Calculated properties

| Crystal | Symmetry | System | Method | Remark | Highest Γ-point phonon frequency [cm-1] | measured |
|---|---|---|---|---|---|---|
| MgCdSn2P2As2 | P1, no. 1 | +1.5% uniaxial strain along [100] | HSEsol | without LO-TO splitting | 360 | - |
| intermetallic HfTiPd2W2 | Imm2, no. 44 | +1.5% uniaxial strain along [010] | r²SCAN | without LO-TO splitting | 282 | - |
| Na2HgSiS4 | I-42m, no. 121 | - | PET-OMAD-S (machine-learned potential) | without LO-TO splitting | 523 | - |
| magnesium zinc selenide MgZn4Se5 | I-4, no. 82 | - | PET-OMAD-S (machine-learned potential) | without LO-TO splitting | 285 | - |
| Na2ScPS4 | P2/m, no. 10 | - | GGA-PBEsol | without LO-TO splitting | 364 | - |
| ilmenite-type lithium niobate | - | +2% biaxial strain in the (11-20) plane | GGA-PBEsol | without LO-TO splitting | 771 | unstrained LiNbO3 (R-3): highest zone-centre phonon 738 cm⁻¹ (powder, Raman scattering) |
| Cu3AsSe4 | I-42m | - | PET-MAD-S 1.6 (machine-learned potential) | without LO-TO splitting | 220 | - |
| Ga2AlN2P | Imm2, no. 44 | - | MACE-MPA-0 (machine-learned potential) | without LO-TO splitting | 536 | - |
| Ca2ZnSnN | P4/mmm | - | GGA-PBEsol | without LO-TO splitting | 670 | - |
| Si3Ge4 | R-3m | - | GGA-PBEsol | without LO-TO splitting | 466 | - |
| intermetallic SrPd2Au | R-3m, no. 166 | - | GGA-PBEsol | without LO-TO splitting | 183 | - |
| strontium zinc copper germanide SrZnCuGe2 | I-4m2, no. 119 | - | GGA-PBEsol | without LO-TO splitting | 225 | - |
| intermetallic Ta8Al | I4/mmm, no. 139 | - | GGA-PBEsol | without LO-TO splitting | 300 | - |
| intermetallic MnCoZn4 | P4/mmm, no. 123 | -3% uniaxial strain along [100] | PET-OMat-S (machine-learned potential) | without LO-TO splitting | 240 | - |
| sodium silver lithium antimonide NaAgLiSb | P6_3mc, no. 186 | +1% biaxial strain in the (0001) plane, other dimensions held | GGA-PBEsol | without LO-TO splitting | 319 | - |
| scandium zinc nitride Sc3ZnN | P6_3/m, no. 176 | - | MACE-MPA-0 (machine-learned potential) | without LO-TO splitting | 483 | - |